First-principles data

## Li₂BaGeS₄(100) surface [I4̄2m, no. 121], slab thickness = 13.4 Å
r²SCAN+D3(BJ) results
computed bandgap: 2.61 eV
observed: bulk Li2BaGeS4 (I-42m): band gap 3.66 eV (powder)

## LaRu2Si2 [I4/mmm], (100) surface, 8.4 Å film
PBE results
DOS within ~0.2 eV of E_F: 0.743 states/eV per atom

## MgMn2Ir [Ama2]
MACE-MPA-0 (machine-learned potential) results
remark: not the ground state
mean atomic volume: 14.6 Å^3/atom

## Al₂Sc₂InYN₆ [C2, no. 5]
MACE-MPA-0+D3(BJ) (machine-learned potential) results
highest phonon frequency at q = 0 for the cell used in the calculation: 645.4 cm⁻¹
YScAlN₃–InScAlN₃ mixing energy (Imm2 endmembers as reference): -22.66 meV atom⁻¹